Simulation summary

## spinel zinc rhodium oxide, (001) in-plane biaxial strain of +2%
AM05 results
theoretical minimum direct band gap: 0.693 eV
lab value: unstrained ZnRh2O4 (spinel, Fd-3m): band gap = 2.2 eV (approximate value)

## PtSe2 (platinum diselenide), 2D form, using the PtS2 cell parameters
r²SCAN results
E_vac − E_CBM: 4.34 eV

## In2GaSb3 in #156
LDA results
remark: doubtful: it includes the strain energy of another functional's geometry
formation energy: -0.09 eV per atom

## tetragonal perovskite PbVO3, (110) in-plane biaxial strain of +1.6%
PBEsol results
V/N: 13.6 Å3/atom
lab value: unstrained PbVO3 (P4mm): volume = 13.53 Å³/atom (300 K, diffraction)

## TiO2 (titania) in #62, (001) in-plane biaxial strain of -1.5%
GFN1-xTB (tight binding) results
remark: doubtful: it relaxed to a cell whose proportions differ from the given one's by over 8%
V/N: 14.7 Å3/atom
lab value: unstrained TiO2 (P42/mnm): volume = 10.41 Å³/atom (diffraction)

## Co3Ni4Cu3 in P3m1, -2% biaxial strain in the (0001) plane
PBEsol results
V/N: 10.4 Å3/atom

## Cu2Se (cuprous selenide) in #224
PET-OMat-S (machine-learned potential) results
V/N: 23.5 Å3/atom
lab value: Cu2Se (F-43m): volume = 16.60 Å³/atom (diffraction)

## Ta2MoCo9 in #166, uniaxial strain ε = +0.8% along [0001]
EAM (force field) results
ΔE vs. the undeformed cell: 0.603 meV per atom
uniaxial stress (+ tensile, − compressive): 2.001 GPa